1. In1 Mg1 (space group Pm3̄m, #221): DFT (PBEsol) DOS within ~0.4 eV of EF 0.373 states/eV per atom
2. C1 Hf2 N2 Zr1 (space group Pm, #6): DFT (PBEsol) DOS within ~0.4 eV of EF 0.269 states/eV per atom
3. Hf1 O4 W1 (space group P2₁/c, #14): DFT (PBE) (remark: doubtful: the average over energy may be far from the value at the Fermi level itself, and can even change the other way) DOS within ~0.4 eV of EF 0.567 states/eV per atom
4. C1 N2 Ta3 (space group P3̄m1, #164): LAK DOS within ~0.4 eV of EF 0.342 states/eV per atom
5. C3 Nb1 Si2 (space group P3m1, #156), (112̄0) plane strained biaxially by -1.2%: DFT (PBE) DOS within ~0.4 eV of EF 0.295 states/eV per atom, ΔE vs. the undeformed cell 4.676 meV/atom, half-trace of the in-plane stress tensor (compression negative) -5.469 GPa
6. TiMoN2 (space group P-6), +3% biaxial strain in the (0001) plane: WC DOS within ~0.4 eV of EF 0.194 states/eV per atom
7. Al1 Ga3 N3 P1 (space group P3m1, #156), [112̄0]–[11̄00] shear strain: +3%: PBE+D3 DOS within ~0.4 eV of EF 0.059 states/eV per atom
8. pyrite-type PtBi2 (space group Pa-3): PW91 DOS within ~0.4 eV of EF 0.384 states/eV per atom
9. ordered Zr₀.₂₅Ti₁.₇₅N (space group Cm, #8), (001) plane strained biaxially by -2%: PW91 DOS within ~0.4 eV of EF 0.537 states/eV per atom, ΔE vs. the undeformed cell 9.925 meV/atom, half-trace of the in-plane stress tensor (compression negative) -6.146 GPa
10. Au7 Bi3 Pd3 Sn2 (space group P3m1, #156), keeping the Au₇In₃Sn₂Bi₃ lattice: DFT (PBE) DOS within ~0.4 eV of EF 0.414 states/eV per atom
11. ordered Ta₀.₅Nb₀.₅N (space group P3m1, #156), at p = 2.5 GPa: r2SCAN meta-GGA DOS within ~0.4 eV of EF 0.267 states/eV per atom
12. Al5 Cu6 (space group C2/c, #15): r2SCAN meta-GGA DOS within ~0.4 eV of EF 0.324 states/eV per atom
13. Se8 Sn3 Ti1 (space group P2/m, #10), (100) plane strained biaxially by +0.75%: vdW-DF2 (remark: doubtful: it relaxed to a cell whose proportions differ from the given one's by over 8%) DOS within ~0.4 eV of EF 0.633 states/eV per atom, ΔE vs. the undeformed cell 0.575 meV/atom, half-trace of the in-plane stress tensor (compression negative) 0.455 GPa
14. Ag1 In1 O1 (space group P4̄2m, #111): DFT-LDA DOS within ~0.4 eV of EF 0.215 states/eV per atom
15. Fe1 Pt3 (space group P4/mmm, #123), biaxially strained by +1.5% in the (001) plane, cell otherwise fixed: DFT (PBEsol) DOS within ~0.4 eV of EF 0.968 states/eV per atom, highest spin magnetic moment among all atomic sites 3.273 μB, ΔE vs. the undeformed cell 10.72 meV/atom, half-trace of the in-plane stress tensor (compression negative) 7.748 GPa [experimental value: unstrained Fe1 Pt3 (phase not stated): ordered moment 3.3 μB (for Fe)]
16. Hf2 Nb1 O8 Zr1 (space group Amm2, #38), uniaxial strain ε = +1.5% along [100]: DFT (PBE) (remark: doubtful) DOS within ~0.4 eV of EF 0.304 states/eV per atom
17. Co1 Cu5 Sn6 (space group R3̄, #148), (0001) plane strained biaxially by +3%: AM05 DOS within ~0.4 eV of EF 0.519 states/eV per atom
18. Al8 Co3 Ni4 Rh1 (space group P4/mmm, #123), [110]–[001] shear strain: +0.75%: DFT (PBEsol) DOS within ~0.4 eV of EF 0.505 states/eV per atom
19. CaMg14Ta (space group P-6m2): rev-vdW-DF2 DOS within ~0.4 eV of EF 0.593 states/eV per atom
20. Ti4S3Se5 (space group P3m1): DFT (PBEsol) DOS within ~0.4 eV of EF 0.304 states/eV per atom
21. Sn5Si9 (space group R3m), +2.4% uniaxial strain along [11-20]: DFT (PBE) DOS within ~0.4 eV of EF 0.070 states/eV per atom, ΔE vs. the undeformed cell 4.391 meV/atom, uniaxial stress (tension positive) 2.272 GPa
22. ZrWAlC (space group P3m1), P3m1 order with 33% unlike pairs: r2SCAN meta-GGA DOS within ~0.4 eV of EF 0.443 states/eV per atom, energy relative to the ordered P6̄m2 structure -20.04 meV/atom
23. CuFeCr4S8 (space group F-43m): DFT (PBE) (remark: not the ground state) DOS within ~0.4 eV of EF 0.530 states/eV per atom, spin polarization near EF 9.45 %, highest spin magnetic moment among all atomic sites 2.971 μB [experimental value: ordered moment 3.06 μB (powder, for Fe, neutron diffraction)]
24. Al2 Ga4 N3 P3 (space group Cm, #8), (100) plane strained biaxially by -4.5%: DFT (PBEsol) DOS within ~0.4 eV of EF 0.046 states/eV per atom, ΔE vs. the undeformed cell 39.97 meV/atom, half-trace of the in-plane stress tensor (compression negative) -9.386 GPa